DFT results

[HSE06] hexagonal CsTaBr3 (space group P63/mmc) (remark: doubtful: it includes the strain energy of another functional's geometry): formation enthalpy = -1.08 eV/atom
[r²SCAN] cubic Co2P (space group Fm-3m): atomic volume = 11.1 Å^3/atom [measured: Co2P (Pnma): volume = 10.92 Å³/atom (diffraction)]
[SCAN+rVV10] hexagonal CuCNSe (space group P63mc), using the CuCNS cell parameters: calculated electronic band gap = 1.73 eV
[SCAN] hexagonal InBi2 (space group P6/mmm), -0.8% uniaxial strain parallel to [1-100]: N(E) within ~0.2 eV of E_F = 0.495 states/eV per atom
[LDA] monoclinic La6GeTe3S2 (space group C2/m), +1.2% uniaxial strain parallel to [010]: N(E) within ~0.4 eV of E_F = 0.433 states/eV per atom
[PET-OMAD-S (machine-learned potential)] rhombohedral GaAl6P6Sb (space group R3m): formation enthalpy = -0.45 eV/atom
[SCAN] BiOBr, two-dimensional (2D) nanosheet: calculated electronic band gap = 2.71 eV
[PBEsol] tetragonal Ti4CuNi (space group P4/mmm): B_0 = 145 GPa
[HSE06] orthorhombic Ag3AsS4 (space group Pmn21), sheared by +2.25% between the [100] and [010] axes: calculated electronic band gap = 1.72 eV
[PBEsol] NaBrF2 (space group R-3m), -1.2% biaxial strain in the (0001) plane: atomic volume = 17.9 Å^3/atom
[r²SCAN] orthorhombic Fe5Co6In (space group Immm), +0.8% (001) biaxial strain: calculated electronic band gap = 0.00 eV
[SevenNet-0 (machine-learned potential)] cubic CoPt7 (space group Fm-3m) (remark: without LO-TO splitting): ω_max(Γ) = 140 1/cm
[HISS] orthorhombic YAlC (space group Cmcm): N(E) within ~0.2 eV of E_F = 0.085 states/eV per atom
[r²SCAN] Ta3Nb4Fe (space group P4/mmm), spins alternating (110) planes (remark: doubtful: it includes the strain energy of another functional's geometry): relative energy vs. the run started from ferromagnetic order = 148.7 meV per Fe atom
[HSE12s] Y4Sb3S (space group Pmm2), +1.5% biaxial strain in the (100) plane: N(E) within ~0.2 eV of E_F = 0.286 states/eV per atom
[MACE-MPA-0 (machine-learned potential)] rhombohedral Mn3GaVSe8 (space group R3m), +1% (0001) biaxial strain: elastic strain energy = 1.127 meV/atom, half-trace of the in-plane stress tensor (compression negative) = 0.827 GPa
[LDA] rhombohedral KBiSTe (space group R3m): frequency of the lowest Γ-point optical mode (negative values denote imaginary frequencies) = 79.68 1/cm
[HSE06] orthorhombic KAlO2 (space group Pbca), (001)-plane biaxial strain: +1.6%, cell clamped out of plane (remark: doubtful): hole effective mass (harmonic mean over directions) = 3.423 mₑ
[r2SCAN+D3(BJ)] orthorhombic Ca4ZnCu5In2 (space group Amm2) (remark: doubtful: it includes the strain energy of another functional's geometry): formation enthalpy = -0.22 eV/atom
[PET-OMat-S (machine-learned potential)] MgGa2Se4 (space group P-42m): formation enthalpy = -0.77 eV/atom
[r²SCAN] trigonal Ba3NbFe2S9 (space group P-3m1): N(E) within ~0.4 eV of E_F = 0.433 states/eV per atom, spin polarization near the Fermi level = -25.13 %, maximum local spin moment = 3.507 μ_B
[MACE-MPA-0 (machine-learned potential)] orthorhombic MnCr2B4 (space group Immm): polycrystalline shear modulus in the Voigt-Reuss-Hill approximation = 207.3 GPa, E_Hill = 501.2 GPa, isotropic Poisson ratio (VRH) = 0.209, speed of sound (longitudinal, polycrystalline) = 9.579 km/s, speed of sound (shear waves, polycrystal) = 5.810 km/s, elastic Debye temperature θ_D = 963.4 K
[HSE06] hexagonal Sc6CuTeSe (space group P-62c) (remark: doubtful: it includes the strain energy of another functional's geometry): formation enthalpy = -0.74 eV/atom
[vdW-DF2] CuGeO3 (space group P21/c): N(E) within ~0.4 eV of E_F = 0.453 states/eV per atom